{"compound": "TaW2MoSi8", "space_group": "Cmmm", "method": "r2SCAN+SOC", "volume [Å³/atom]": 13.6}
{"compound": "gamma-indium monoselenide", "method": "rev-vdW-DF2", "volume [Å³/atom]": 29.9}
{"compound": "ordered ScTe0.5S0.5", "space_group": "P6_3/mmc", "method": "DFT-LDA", "volume [Å³/atom]": 19.5}
{"compound": "FeIn2", "space_group": "Fmmm", "method": "GGA-PBEsol", "remark": "not the ground state", "volume [Å³/atom]": 18.6}
{"compound": "hcp sodium", "method": "WC", "volume [Å³/atom]": 36.5, "experiment": "volume 37.81 Å³/atom (5 K, diffraction)"}
{"compound": "Y3ScS4", "space_group": "Pm-3m", "method": "r²SCAN", "volume [Å³/atom]": 20.4}
{"compound": "K2NaH2F", "space_group": "Cm", "method": "r²SCAN", "volume [Å³/atom]": 18.4}
{"compound": "VTaP2", "space_group": "Pmc21", "method": "HSE", "volume [Å³/atom]": 14.5}
{"compound": "Sc4AuIn3", "space_group": "P4/mmm", "method": "HSE", "volume [Å³/atom]": 21.5}
{"compound": "Ag2CdZrS4", "space_group": "I-42m", "method": "PET-MAD-S 1.6 (machine-learned potential)", "volume [Å³/atom]": 24.6}
{"compound": "titanium aluminide", "space_group": "Pnma", "method": "r²SCAN", "volume [Å³/atom]": 16.1}
{"compound": "Ba4Sb3AsO14", "space_group": "C2/m", "method": "r²SCAN", "volume [Å³/atom]": 14.4}
{"compound": "YInS3", "space_group": "Cm", "method": "rVV10", "volume [Å³/atom]": 25.9}
{"compound": "YNiNS", "space_group": "R-3m", "method": "rVV10", "volume [Å³/atom]": 17.0}
{"compound": "AgNiAu3Sn", "space_group": "R3m", "method": "PET-OMat-S (machine-learned potential)", "volume [Å³/atom]": 18.6}
{"compound": "Sn4Ge7Si", "space_group": "P3m1", "system": "ε_biax = -2% in the (0001) plane", "method": "BLYP", "volume [Å³/atom]": 28.8}
{"compound": "ordered SnPbS1.5Se0.5", "space_group": "Cm", "method": "GGA-PBEsol", "volume [Å³/atom]": 25.3}
{"compound": "Rh2CuGe", "space_group": "Fm-3m", "method": "PET-OMAD-S (machine-learned potential)", "volume [Å³/atom]": 12.9}
{"compound": "ordered Sn0.4Si0.1Ge0.5", "space_group": "Imm2", "method": "DFT-LDA", "volume [Å³/atom]": 26.6}
{"compound": "HgIn4As4Se", "space_group": "R3m", "method": "GGA-PBEsol", "volume [Å³/atom]": 28.3}
{"compound": "YHfN2", "space_group": "R-3m", "method": "GGA-PBEsol", "volume [Å³/atom]": 12.6}
{"compound": "InGa2Sb3", "space_group": "Pmm2", "method": "GGA-PBEsol", "volume [Å³/atom]": 30.5}
{"compound": "Na3NbSe4", "space_group": "I-43m", "method": "DFT-LDA", "volume [Å³/atom]": 23.4}
{"compound": "BeMg3Se4", "space_group": "I-42m", "method": "GGA-PBEsol", "volume [Å³/atom]": 23.5}
{"compound": "SiGe", "space_group": "P3m1", "method": "PET-OMAD-S (machine-learned potential)", "volume [Å³/atom]": 21.2}
{"compound": "SrAg3Ga2", "space_group": "P6/mmm", "method": "r²SCAN", "volume [Å³/atom]": 20.8}
{"compound": "Zr4P2Se3S", "space_group": "Pm", "system": "-0.75% uniaxial strain along [100]", "method": "rVV10", "volume [Å³/atom]": 22.4}
{"compound": "Mo3C2P", "space_group": "R32", "method": "GGA-PBEsol", "volume [Å³/atom]": 11.6}
{"compound": "LaCoPt2Al2", "space_group": "Cccm", "method": "PET-OMat-S (machine-learned potential)", "volume [Å³/atom]": 17.5}
{"compound": "ordered NbSe1.75S0.25", "space_group": "R3m", "method": "HSE06+D3(BJ)", "volume [Å³/atom]": 20.1}
{"compound": "Cd2ZnSe2Te", "space_group": "Imm2", "method": "MACE-MPA-0 (machine-learned potential)", "volume [Å³/atom]": 30.0}
{"compound": "WNi6Zn", "space_group": "P4/mmm", "system": "ε_biax = -1% in the (001) plane", "method": "PET-OMat-S (machine-learned potential)", "volume [Å³/atom]": 11.5}